r2SCAN predicts that Sc2AsSe (C2/m, No. 12) has a net moment of 0.0 μB/atom.
r²SCAN+rVV10 predicts that AlTl2F5 (P4/mmm, No. 123) has a net moment of 0.0 μB/atom.
r²SCAN+U gives Ti3Fe7O15 (P-1, No. 2) (remark: the magnetic order is undecided) a net moment of 0.2 μB/atom.
r²SCAN+rVV10 predicts that Ga2Ca3O6 (R-3m, No. 166) has a net moment of 0.0 μB/atom.
r2SCAN predicts that AlZnNi3Y (P2/m, No. 10) has a net moment of 0.0 μB/atom.
r²SCAN+U predicts that MnInSiO5 (Pnnm) has a net moment of 0.0 μB/atom.
r²SCAN+rVV10 predicts that TaTeS (P21/m, No. 11) has a net moment of 0.0 μB/atom.
r2SCAN gives SnMg3Cs2P4 (Cm, No. 8) a net moment of 0.0 μB/atom.
r2SCAN predicts that W7Ta (Im-3m, No. 229) has a net moment of 0.0 μB/atom.
HSE06 gives Ba2W2N5 (C2/m) a net moment of 0.0 μB/atom.
r2SCAN predicts that Cu4Ba3As4 (Immm, No. 71) has a net moment of 0.0 μB/atom.
r²SCAN+rVV10 predicts that Mo3Ti5 (C2/m, No. 12) (remark: the magnetic order is undecided) has a net moment of 0.0 μB/atom.
r²SCAN+rVV10 gives NbNaS6 (Cc, No. 9) a net moment of 0.0 μB/atom.
r2SCAN gives Ga2InLa2 (Cmmm, No. 65) a net moment of 0.0 μB/atom.
HSE06+D3 predicts that CdIn4As4Se (R3m) has a net moment of 0.0 μB/atom.
r2SCAN predicts that Nb2ScK3O8 (P-3m1, No. 164) has a net moment of 0.0 μB/atom.
r²SCAN+U gives Sr2CoSi2O7 (P-421m) a net moment of 0.0 μB/atom. Measurements on it find a saturation moment per atom of 0.2917 μB (single crystal, in a saturating field, 2 K, high-field magnetization up to 32 T).
r2SCAN gives ZnNi12Fe3 (Im-3m, No. 229) a net moment of 1.1 μB/atom.
r2SCAN gives WBaN3 (C2/m, No. 12) a net moment of 0.0 μB/atom.
r2SCAN gives HfFeSi (Pnma) a net moment of 0.7 μB/atom.
r²SCAN+rVV10 gives AlIn4CuSe8 (P-42m, No. 111) a net moment of 0.0 μB/atom.
HSE06 predicts that CdTe (P63mc, No. 186) has a net moment of 0.0 μB/atom.
r²SCAN+rVV10 predicts that Y2CaSe2S2 (Pnma, No. 62) has a net moment of 0.0 μB/atom.
HSE06 gives BaW2O6 (Pmma) (remark: the magnetic order is undecided) a net moment of 0.0 μB/atom.
r²SCAN+U predicts that V2In2O7 (C2/m, No. 12) (remark: the magnetic order is undecided) has a net moment of 0.2 μB/atom.
r2SCAN gives Ga4ZnCa (P6/mmm, No. 191) a net moment of 0.0 μB/atom.
r2SCAN gives NiLiO2 (C2/m, No. 12) (remark: the magnetic order is undecided) a net moment of 0.2 μB/atom.
optB86b-vdW gives Cu2CaS2 (P-3m1, No. 164) a net moment of 0.0 μB/atom.
r2SCAN gives Lu2TiO5 (Cmcm) a net moment of 0.0 μB/atom.
r2SCAN predicts that Cd5HgO6 (C2/m, No. 12) has a net moment of 0.0 μB/atom.
r2SCAN predicts that Pb3NiSc5 (P63/mcm, No. 193) has a net moment of 0.0 μB/atom.
r2SCAN predicts that Bi3AsTe6 (R3m) has a net moment of 0.0 μB/atom.